Calculated properties

ZnO (F-43m) by DFT-PBEsol → V/N 11.8 A^3/atom [measured: ZnO (P63mc): volume 11.80 Å³/atom (diffraction)]
TiAlW4 (Cmme), (2,2) superlattice by DFT-PBEsol → V/N 15.5 A^3/atom
MgFeS2O8 (Amm2), (2,2) superlattice by MACE-MPA-0 (machine-learned potential) → V/N 12.0 A^3/atom
Sn4SSe2Te (Pm) by rev-vdW-DF2 → V/N 28.3 A^3/atom
HfTiZr2N4 (P-6m2), (1,1) superlattice by DFT-PBE → V/N 11.4 A^3/atom
antifluorite sodium selenide by PBEsol+D3(BJ) → V/N 24.5 A^3/atom [measured: volume 26.31 Å³/atom (diffraction)]
ZrTaCN (P4/mmm) by DFT-PBEsol → V/N 11.4 A^3/atom
cubic perovskite CsCdBr3 (Pm-3m) by DFT-r2SCAN → V/N 34.1 A^3/atom [measured: volume 30.28 Å³/atom (diffraction)]
MgZnCd2O4 (P4/mmm), 1 + 1 superlattice by DFT-PBEsol → V/N 11.6 A^3/atom
LiCuF2 (P63/mmc) by DFT-PBE → V/N 9.9 A^3/atom
Mo2S3Se (P3m1) by GFN1-xTB (tight binding) (remark: doubtful: it relaxed to a cell whose proportions differ from the given one's by over 8%) → V/N 18.5 A^3/atom
Na2BiSbS3Te (Cm), (1,1) superlattice by DFT (LDA) → V/N 24.3 A^3/atom
FeCoNi2B4 (Pmm2), (1,1) superlattice by DFT-PBE (remark: doubtful) → V/N 8.0 A^3/atom
WMoS4 (P-6m2) by PET-OMAD-S+D3(BJ) (machine-learned potential) → V/N 16.4 A^3/atom
Al2LaSbO6 (P4/mmm), (1,1) superlattice by PBEsol+D3(BJ) → V/N 10.3 A^3/atom
PdBrCl (R-3m), (4,4) superlattice by vdW-DF-cx → V/N 21.7 A^3/atom
Ti4P2IBr (P-6m2), (1,1) superlattice by DFT-PBE → V/N 18.0 A^3/atom
Sr2TiSnO6 (Fm-3m), (1,1) superlattice by rigid-ion Morse (force field) → V/N 12.7 A^3/atom
HfTiCO (R3m) by DFT-PBEsol → V/N 10.9 A^3/atom
In4AsPSb2 (Pc), (2,2) superlattice by SevenNet-0 (machine-learned potential) → V/N 32.2 A^3/atom
Sc2Ag4MgAl (P4/mmm), (1,1) superlattice by DFT-PBEsol → V/N 17.8 A^3/atom
ZrTiSiGe (Pm), (1,1) superlattice by PW91 → V/N 17.1 A^3/atom
Al4SbAsBi2 (P-4m2), (1,1) superlattice by DFT-PBEsol → V/N 28.8 A^3/atom
InAl3As2P2 (Amm2), (3,3) superlattice by CHGNet 0.3.0 (machine-learned potential) → V/N 23.3 A^3/atom
PtAu (P4/nmm), 2 + 2 superlattice by DFT-PBE → V/N 16.7 A^3/atom
Ti4Si3Ge (Pmmm) by DFT-PBEsol → V/N 14.5 A^3/atom
Hf2WMoSi4 (Pmm2) by DFT-PBEsol → V/N 15.8 A^3/atom
Mn6Zn2CN (P4/mmm) by DFT-PBE → V/N 11.1 A^3/atom
Pt2GeSi (Pmn21) by PW91 → V/N 16.4 A^3/atom
Al3Ga3P2As2Sb2 (Pc), (2,2) superlattice by DFT-PBEsol → V/N 23.9 A^3/atom
hexagonal lanthanum bromide by DFT-PBEsol → V/N 30.2 A^3/atom [measured: volume 30.98 Å³/atom (diffraction)]
ZrTiSe2S2 (P3m1), 4 + 4 superlattice by PBE+D3(BJ) → V/N 21.1 A^3/atom